DFT results

With r2SCAN+rVV10, we obtain for O4ScV in C2/m a volume per atom of 13 Å^3/atom. Experimentally, O4ScV (I41/amd) has a volume of 11.72 Å³/atom (diffraction).